| compound | space group | case | theory | result | experiment |
|---|---|---|---|---|---|
| Ga3Al2NP4 | #8 | - | GGA-PBEsol | lattice constant a 6.472 Å; lattice constant b 3.737 Å; lattice parameter c 15.35 Å | - |
| In2Ga2Se3Te | #156 | Ge incorporated on the Ga sublattice (site 1 of 2), -3% biaxial strain in the (0001) plane (indexed on the ordered cell), 12.5% Ge doping | PBE+D3(BJ) | lattice constant a 3.849 Å; lattice parameter c 16.82 Å; average bond length at the dopant site (4 nearest neighbors) 2.600 Å; ΔV/V (per-atom volumes) 0.113 % | - |
| niobium tungsten molybdenum selenide NbWMo2Se8 | #156 | Al incorporated on the Mo sublattice (site 2 of 2), dopant: Al, 16.7% | PBE+D3(BJ) | lattice constant a 3.333 Å; lattice parameter c 25.27 Å; average bond length at the dopant site (6 nearest neighbors) 2.581 Å; ΔV/V (per-atom volumes) 0.844 % | - |
| scandium indium nitride Sc5InN6 | #164 | Si incorporated on the N sublattice (site 3 of 3), sublattice concentration 1/18 | GGA-PBEsol | lattice constant a 3.227 Å; lattice parameter c 15.73 Å; average bond length at the dopant site (6 nearest neighbors) 2.482 Å; ΔV/V (per-atom volumes) 3.530 % | - |
| 1H-CaAlSi | P-6m2 | - | GGA-PBEsol | lattice constant a 4.190 Å; lattice parameter c 4.293 Å; crystal density 2.421 g/cm³; mean nearest-neighbour (NN) spacing 2.691 Å; shortest nearest-neighbor distance 2.419 Å | a = 4.196, c = 4.414 Å (hexagonal 1H, flat AlSi planes, single crystal, synchrotron x-ray and neutron diffraction) |
| wurtzite MgTe | - | - | GGA-PBE | lattice constant a 4.607 Å; lattice parameter c 7.499 Å; crystal density 3.660 g/cm³; mean nearest-neighbour (NN) spacing 2.817 Å; shortest nearest-neighbor distance 2.817 Å | a = 4.54, c = 7.39 Å (wurtzite, 298 K), density = 3.85 g/cm³ (wurtzite) |
| InGaAsSb | #156 | - | GGA-PBEsol | lattice constant a 4.298 Å; lattice parameter c 7.087 Å | - |
| B6N3AsP2 | #8 | - | GGA-PBEsol | lattice constant a 15.19 Å; lattice constant b 2.894 Å; lattice parameter c 4.823 Å | - |